{"compound": "B20 CoSi", "observed": "Debye temperature 625 K (B20, from elastic constants)", "method": "r2SCAN", "isotropic aggregate VP [km s⁻¹]": 7.840, "aggregate shear-wave velocity VS [km s⁻¹]": 4.391, "θD from elastic constants [K]": 664.0}
{"compound": "AlCu2Ti", "space_group": "No. 99", "observed": "AlCu2Ti (Fm-3m): volume 13.66 Å³/atom (diffraction)", "method": "PBEsol", "mean atomic volume [Å^3/atom]": 13.4}
{"compound": "HfIrO8Ru2", "space_group": "No. 12", "system": "+1.2% uniaxial strain along [100]", "method": "PBE", "mean atomic volume [Å^3/atom]": 11.3}
{"compound": "Al6Cu5Pt", "space_group": "No. 47", "method": "r2SCAN", "calculated density [g/cc]": 7.061, "mean nearest-neighbour (NN) spacing [Å]": 2.575, "average of the 14 shortest interatomic distances from the Pt site [Å]": 2.780}
{"compound": "Al4CrLa", "space_group": "No. 51", "method": "PBE", "a-axis lattice constant [Å]": 7.895, "lattice constant b [Å]": 4.170, "length of lattice vector c [Å]": 7.046}
{"compound": "GeNi3PtSi3", "space_group": "No. 6", "system": "at 6 GPa", "method": "PBEsol", "mean density of states in a window of roughly ±0.2 eV centred on EF [states/eV per atom]": 0.290}
{"compound": "CdO6Zn5", "space_group": "No. 156", "method": "PBE0@PBE", "calculated minimum direct energy gap [eV]": 2.396}
{"compound": "CdHgZn2S4", "space_group": "P3m1", "method": "r2SCAN", "calculated bandgap energy [eV]": 1.08}
{"compound": "LuMo6S8", "space_group": "No. 148", "system": "+2.4% biaxial strain in the (0001) plane, other dimensions held", "observed": "unstrained LuMo6S8 (PbMo6S8 type, R-3): band gap 0 eV (a metal, no gap)", "method": "LDA", "calculated bandgap energy [eV]": 0.00}
{"compound": "BiCo4Ga", "space_group": "No. 187", "method": "SevenNet-0 (machine-learned potential)", "formation energy [eV/atom]": 0.23}
{"compound": "cubic Laves phase Cr2Zr", "method": "RPBE", "mean density of states in a window of roughly ±0.2 eV centred on EF [states/eV per atom]": 0.650}
{"compound": "GeO7SiY2", "space_group": "No. 8", "system": "-1% uniaxial strain along [010]", "method": "GLLB-SC", "average electron effective mass [m_0]": 0.54}
{"compound": "Ba2O9SrTi3", "space_group": "No. 8", "method": "rigid-ion Morse (force field)", "remark": "doubtful", "frequency of the lowest Γ-point optical mode (negative values denote imaginary frequencies) [cm⁻¹]": 91.27}
{"compound": "MoPt2Si3", "space_group": "No. 26", "system": "-1% uniaxial strain along [001]", "method": "PBEsol", "largest Mo–ligand distance in the first coordination shell [Å]": 2.914, "mean ε_trans [%]": 0.258}
{"compound": "BaMgTe4", "space_group": "P21/c", "system": "on the lattice of CaMgTe4", "method": "PBE0@PBE", "calculated bandgap energy [eV]": 2.33}
{"compound": "AlGaIn2Te6", "space_group": "No. 1", "method": "PBEsol", "calculated density [g/cc]": 5.460, "mean nearest-neighbour (NN) spacing [Å]": 2.639, "a-axis lattice constant [Å]": 7.398, "lattice constant b [Å]": 7.400, "length of lattice vector c [Å]": 8.102, "Te-site bond distance averaged over the first neighbor shell [Å]": 2.729}
{"compound": "AgFeO2", "space_group": "No. 63", "system": "+3% uniaxial strain along [100]", "observed": "unstrained AgFeO2 (R-3m): volume 12.39 Å³/atom (diffraction)", "method": "PBE", "mean atomic volume [Å^3/atom]": 12.9}
{"compound": "Al2FeLaO6", "space_group": "No. 121", "method": "PBEsol", "remark": "not the ground state; without LO-TO splitting", "highest Γ-point phonon frequency [cm⁻¹]": 771}
{"compound": "Sr2TiRuO6", "space_group": "I4/m", "system": "-3.6% biaxial strain in the (100) plane", "method": "PBE", "length of lattice vector c [Å]": 7.636, "calculated density [g/cc]": 5.924, "mean nearest-neighbour (NN) spacing [Å]": 2.081, "shortest O–neighbor distance in the first coordination shell [Å]": 1.891, "largest O–ligand distance in the first coordination shell [Å]": 1.976, "out-of-plane strain normal to (100) [%]": 3.047}
{"compound": "Ta3Nb3Sn2", "space_group": "Pmm2", "method": "PBEsol", "mean density of states in a window of roughly ±0.2 eV centred on EF [states/eV per atom]": 1.165}
{"compound": "AlLa2RuS6", "space_group": "No. 123", "method": "LDA", "remark": "doubtful", "largest atomic spin magnetic moment [μ_B]": 0.763}
{"compound": "Ba2O6SnTi", "space_group": "No. 123", "system": "at 3 GPa", "method": "rigid-ion Morse (force field)", "mean atomic volume [Å^3/atom]": 13.2}
{"compound": "Cr", "space_group": "No. 229", "observed": "C44 101 GPa (cubic, single crystal, 298 K, adiabatic)", "method": "PBEsol", "elastic stiffness constant C44 [GPa]": 102.6}
{"compound": "Br8CsRb", "space_group": "No. 7", "method": "LDA", "formation energy [eV/atom]": -1.18}
{"compound": "C2NbSi", "space_group": "No. 186", "method": "PET-MAD-S 1.6 (machine-learned potential)", "frequency of the lowest Γ-point optical mode (negative values denote imaginary frequencies) [cm⁻¹]": 93.46}
{"compound": "C5HfNb2Ta2", "space_group": "No. 166", "method": "PBEsol", "remark": "doubtful: it includes the strain energy of another functional's geometry", "formation energy [eV/atom]": -0.74}
{"compound": "L10 AlTi", "method": "PBE", "aggregate shear-wave velocity VS [km s⁻¹]": 4.291, "θD from elastic constants [K]": 559.8}
{"compound": "ClNNbRb", "space_group": "No. 187", "method": "PBE", "remark": "doubtful: the k-mesh, or the interpolation on it, may be too coarse", "mean density of states in a window of roughly ±0.2 eV centred on EF [states/eV per atom]": 0.628}
{"compound": "B2CoFe2Pd", "space_group": "No. 28", "method": "PBEsol", "mean density of states in a window of roughly ±0.4 eV centred on EF [states/eV per atom]": 0.794, "spin polarisation near the Fermi level [%]": -33.88, "largest atomic spin magnetic moment [μ_B]": 2.220}
{"compound": "β-AlNi", "system": "+1% biaxial strain in the (001) plane", "observed": "unstrained AlNi (Pm-3m): volume 11.96 Å³/atom (diffraction)", "method": "PBEsol", "mean atomic volume [Å^3/atom]": 11.8}
{"compound": "Co9Fe", "space_group": "No. 38", "system": "at 3 GPa", "method": "PBE", "mean density of states in a window of roughly ±0.2 eV centred on EF [states/eV per atom]": 0.921, "spin polarisation near the Fermi level [%]": -64.35, "largest atomic spin magnetic moment [μ_B]": 2.476}
{"compound": "Bi2Cr2Cu2O9", "space_group": "No. 14", "method": "PBE+U", "calculated band gap on the k-point mesh, which may exceed the true gap (0 if below 0.1 eV) [eV]": 0.55}